The point defect Sc_W in monoclinic WAlO₄ (tungsten aluminum oxide) (space group C2/m) (1-in-6 replacement) was studied in BEEF-vdW, where its theoretical largest spacing between adjacent energy levels near the Fermi level equals 0.540 eV and its theoretical occupied-unoccupied gap equals 0.461 eV.
Within HSE06, the point defect Ge_Sn in rhombohedral ZnSnO₃ (zinc tin trioxide) (space group R32) (25% Ge substitution) is found to have a theoretical largest spacing between adjacent energy levels near the Fermi level of 3.182 eV and a theoretical occupied-unoccupied gap of 3.182 eV. Experimentally, undoped ZnSnO3 (R-3) has an optical gap of 3.7 eV (at an unstated temperature, by optical absorption).